DFT results

With r2SCAN+rVV10, we obtain for ordered GaP₀.₅As₀.₅ (space group P3m1, no. 156) a calculated band gap of 1.4 eV. Experimentally, GaP0.5As0.5 (alloy, F-43m) has a band gap of 2.0 eV (300 K).